First-principles data

| crystal | space group | case | functional | remark | result | experiment |
|---|---|---|---|---|---|---|
| CoCu | P-6m2 | +0.8% [11-20] uniaxial strain | PBE | - | net magnetization 0.79 μB per atom | - |
| CoAl | R-3m | - | RPBE | - | net magnetization 0.38 μB per atom | - |
| lanthanum disulphide | P4/nmm | - | PET-OMat-S (machine-learned potential) | - | mean atomic volume 22.6 Å^3/atom | LaS2 (Pnma): volume = 22.93 Å³/atom (diffraction) |
| HfAsI | P3m1 | +2% biaxial strain in the (0001) plane, other dimensions held | GW (G0W0 from PBE) | doubtful: the step to a band edge, which was taken from another method's bands, may not hold here | computed minimum direct band gap 2.543 eV | - |
| ordered GaAs0.5Sb0.5 | Pmm2 | - | LAK | doubtful: it includes the strain energy of another functional's geometry | ΔH_f -0.34 eV/atom | - |
| cubic vanadium(III) nitride | - | - | PBE | - | mean atomic volume 8.7 Å^3/atom | volume = 8.82 Å³/atom (293 K, diffraction) |
| PdNiPb | P4/nmm | - | BLYP | - | electronic density of states near the Fermi level (within about 0.2 eV) 0.545 states/eV per atom | - |
| Sr2NbInO6 | Fm-3m | at a pressure of 3 GPa | PBE | - | mean atomic volume 13.8 Å^3/atom | Sr2NbInO6 (P21/c) at ambient pressure: volume = 13.35 Å³/atom (diffraction) |
| zirconium orthogermanate | I-4m2 | - | r²SCAN+rVV10 | - | ΔH_f -2.73 eV/atom | - |
| PbBi5 | P-62m | at a pressure of 3 GPa | PBEsol | - | cell parameter a 6.008 angstrom; c 5.512 angstrom; calculated density 12.07 g/cm³; avg. NN distance r_NN 3.405 angstrom; d_min(Pb–first shell) 3.411 angstrom; largest Pb–ligand distance in the first coordination shell 3.469 angstrom | - |
| cubic gallium mononitride | - | - | rVV10 | - | B_0 164 GPa | GaN (hexagonal, P63mc): bulk modulus = 194 GPa (Voigt average of measured single-crystal stiffnesses) |
| MgGeN2 | R3m | +2% biaxial strain in the (0001) plane | PBE | - | computed E_g 0.00 eV | MgGeN2 (Pna21): band gap = 4.28 eV (film, optical transmittance) |
| CdSnBr4 | C2/m | constrained to the CdSnCl4 lattice | HSE06@PBE | - | computed E_g 2.76 eV | - |
| InAgO | Pma2 | -1.6% [010] uniaxial strain | optB88-vdW | - | electronic density of states near the Fermi level (within about 0.4 eV) 0.146 states/eV per atom | - |
| Mg2GeSiO6 | R3 | - | HSE06@PBE | - | computed E_g 6.55 eV | - |
| Al6P5As | Pmm2 | - | PET-OMat-S (machine-learned potential) | - | B_0 80 GPa | - |
| ordered In0.5Al0.5P | P-4m2 | - | PBEsol+D3(BJ) | - | CBM effective mass 0.15 m_e | - |
| InGa2AlO6 | R3 | - | PBEsol | doubtful | harmonic mean of the directional hole effective masses 1.462 m_e | - |
| iron monoselenide | Fm-3m | - | r²SCAN+rVV10 | not the ground state | net magnetization 1.82 μB per atom | - |
| NaBiSe2 | R-3m | - | PET-OMat-S (machine-learned potential) | - | ΔH_f -0.73 eV/atom | - |
| BaCaVO4 | I4mm | - | PBE | - | net magnetization 0.12 μB per atom | - |
| In6PAs5 | P3m1 | under biaxial strain of -2.4% in the (0001) plane | PET-OMAD-S (machine-learned potential) | - | strain energy E_s 11.57 meV atom⁻¹; average of the two in-plane principal stresses (tension taken as positive) -2.867 GPa | - |
| ordered InSe0.75S0.25 | - | 2D form | PET-MAD-S 1.6 (machine-learned potential) | - | ΔH_f -0.67 eV/atom | - |
| Hf4CN3 | Pm-3m | under biaxial strain of -1% in the (001) plane | PET-MAD-S 1.6 (machine-learned potential) | - | mean atomic volume 11.7 Å^3/atom | - |